Computed values

According to r2SCAN meta-GGA, NdNi2B2C (space group I4/mmm, #139) has an imaginary part of the dielectric constant due to interband transitions at 0.5 eV of 20, an imaginary part of the dielectric constant due to interband transitions at 0.75 eV of 9.7, an imaginary part of the dielectric constant due to interband transitions at 1 eV of 10, an imaginary part of the dielectric constant due to interband transitions at 1.25 eV of 12, an imaginary part of the dielectric constant due to interband transitions at 1.5 eV of 15 and an imaginary part of the dielectric constant due to interband transitions at 2 eV of 18.
At the r2SCAN meta-GGA level, DyHoCF<sub>2</sub> (space group P3m1) shows a m*<sub>DOS</sub> (electrons) of 1.4 m₀, an effective density of states for electrons at T = 300 K of 3.9e+19 cm⁻³, a gap to the next-higher conduction band of 3.05 eV, a hole effective mass of 2.3 m₀, a hole density-of-states effective mass of 8.0 m₀ and an effective density of states at the valence band edge at 300 K of 5.7e+20 cm⁻³.
According to r²SCAN+rVV10, C<sub>10</sub>H<sub>22</sub>Br<sub>2</sub>N<sub>2</sub> (space group C2/c) has a K/μ of 2.71, a longitudinal elastic wave velocity (v<sub>l</sub>) of 3.38 km s⁻¹, a shear wave velocity of 1.68 km s⁻¹, a Debye-averaged speed of sound of 1.89 km s⁻¹, a Debye temperature θ<sub>D</sub> of 269 K and a minimum lattice thermal conductivity of 0.86 W m-1 K-1.
According to r²SCAN+rVV10, Rb<sub>2</sub>SnAs<sub>2</sub> (space group Ibam) has an effective hole mass along the crystallographic c axis of 0.76 m₀, an effective hole mass parallel to b of 1.4 m₀ and a hole effective mass along [100] of 3.8 m₀.
At the r2SCAN meta-GGA level, SrPd<sub>3</sub>As<sub>2</sub> (space group C2/m) shows a mean Bader effective charge Q<sub>B</sub> of Sr of 1.42 e, a mean Bader effective charge Q<sub>B</sub> of Pd of -0.25 e and a mean Bader effective charge Q<sub>B</sub> of As of -0.34 e.
According to r²SCAN+rVV10, CrV<sub>2</sub>Te<sub>2</sub>Se<sub>4</sub> (space group Pc) has a magnetization M of 0.00 Bohr magnetons per atom.
According to r2SCAN meta-GGA, Ta<sub>2</sub>VB<sub>4</sub> (space group Immm) has a μ_V of 0.07 μ_B.
According to r²SCAN+U+rVV10, Cs<sub>2</sub>KCrCl<sub>6</sub> (space group Fm-3m) has a magnetization M of 0.00 Bohr magnetons per atom.
According to r²SCAN+rVV10, K4MnAs2S8 (space group P2/c) has a m*<sub>DOS</sub> (electrons) of 8.2 m₀, an effective density of states for electrons at T = 300 K of 5.9e+20 cm⁻³, a separation between the lowest conduction band and the next one of the same spin of 0.00 eV, a hole density-of-states effective mass of 13 m₀, an effective density of states at the valence band edge at 300 K of 1.2e+21 cm⁻³ and a valence-band separation E<sub>v1</sub> − E<sub>v2</sub> within the VBM spin channel of 0.00 eV.
According to r2SCAN meta-GGA, CrRh<sub>3</sub> (space group P6<sub>3</sub>/mmc) has a g(E<sub>F</sub>) of 1.03 per eV per atom.
According to r²SCAN+rVV10, K<sub>2</sub>Cr<sub>2</sub>TiSe<sub>6</sub> (space group C2/m) has a magnetization M of 0.55 Bohr magnetons per atom.
At the r2SCAN meta-GGA level, CuScSnS<sub>3</sub> (space group P2<sub>1</sub>/m) shows a Cu–S nearest-neighbor distance of 2.32 Å, a Sc–S nearest-neighbor distance of 2.53 Å and a Sn–S nearest-neighbor distance of 2.86 Å.
At the r2SCAN meta-GGA level, SrAsH (space group P21/m) shows an As 4s orbital occupancy per atom of 1.7, a centre of gravity of the occupied As 4s states with respect to the top of the valence band of -10.12 eV, an As 4p orbital occupancy per atom of 4.5, a centre of gravity of the occupied As 4p states with respect to the top of the valence band of -1.93 eV, a H 1s orbital occupancy per atom of 1.1 and a centre of gravity of the occupied H 1s states with respect to the top of the valence band of -6.94 eV.
According to r2SCAN meta-GGA, alpha-samarium(III) sulfide has a VB1–VB2 splitting of 0.00 eV.
At the r²SCAN+rVV10 level, BaMg<sub>2</sub>MnSe<sub>4</sub> (space group Cmcm) shows an effective hole mass along the crystallographic c axis of 0.63 m₀, a hole effective mass along [100] of 4.0 m₀ and an effective hole mass parallel to b of 14 m₀.
According to r2SCAN meta-GGA, La2Ni2Al3 (space group C2/m) has an imaginary part of the dielectric constant due to interband transitions at 3 eV of 12 and an imaginary part of the dielectric constant due to interband transitions at 5 eV of 7.4.
According to r2SCAN meta-GGA, HfMn4Zn (space group F-43m) has an enthalpy of formation of -0.01 eV per atom.
At the r2SCAN meta-GGA level, Lu<sub>6</sub>FeSb<sub>2</sub> (space group P-62m) shows a μ_Fe of 2.41 μ_B.
At the r²SCAN+rVV10 level, InTeF (space group P21/m) shows an energy above the convex hull of 56 meV per atom, an E<sub>coh</sub> of 3.45 eV per atom, a crystallographic density D<sub>x</sub> of 5.81 g/cc and a formation energy with SOC of -1.436 eV per atom.
At the r2SCAN meta-GGA level, NiAs-type chromium antimonide (remark: metallic, and in good metals electrons carry most of the heat) shows a carrier thermal conductivity LσT at 300 K calculated with PBEsol of 21 W m-1 K-1, a K/μ of 1.56, a longitudinal elastic wave velocity (v<sub>l</sub>) of 4.53 km s⁻¹, a shear wave velocity of 2.67 km s⁻¹, a Debye-averaged speed of sound of 2.95 km s⁻¹, a Debye temperature θ<sub>D</sub> of 319 K and a minimum lattice thermal conductivity of 0.72 W m-1 K-1. Experiment gives it a Debye temperature of 318 K (single crystal, calorimetric, T^3 term of low-temperature specific heat).
According to r2SCAN meta-GGA, Pt<sub>2</sub>CdZn (space group P4/mmm) has a g(E<sub>F</sub>) of 0.23 per eV per atom.
At the r²SCAN+rVV10 shifted to the HSE06 gap level, Sr<sub>2</sub>PuCl<sub>8</sub> (space group C2/m) shows a static refractive index n(0) of 1.79, a high-frequency relative permittivity of 3.21, a real part of the complex refractive index at 589 nm of 1.85, a long-wavelength birefringence of 0.105, a birefringence value (Δn) at λ = 589 nm of 0.138 and an energy at which direct absorption first reaches 1 per micrometre of 2.87 eV.
At the r2SCAN meta-GGA level, MgMo<sub>2</sub>Si<sub>2</sub> (space group P4/mbm) shows an electric field gradient (EFG) V<sub>zz</sub> at magnesium nuclei of -0.44 ×10²¹ V/m², an EFG asymmetry parameter η at the Mg site of 0.00, an unsigned quadrupole coupling constant (QCC) of Mg of 2.13 MHz, a highest zero-field quadrupole resonance frequency of the Mg nuclei of 0.638 MHz, an electric field gradient (EFG) V<sub>zz</sub> at molybdenum nuclei of -4.52 ×10²¹ V/m² and an EFG asymmetry parameter η at the Mo site of 0.77.
According to r2SCAN meta-GGA, Y<sub>3</sub>Au<sub>4</sub>Ga<sub>7</sub> (space group C2/m) (remark: metallic, and in good metals electrons carry most of the heat) has a K/μ of 2.11, a longitudinal elastic wave velocity (v<sub>l</sub>) of 4.11 km s⁻¹, a shear wave velocity of 2.22 km s⁻¹, a Debye-averaged speed of sound of 2.47 km s⁻¹, a Debye temperature θ<sub>D</sub> of 276 K and a minimum lattice thermal conductivity of 0.67 W m-1 K-1.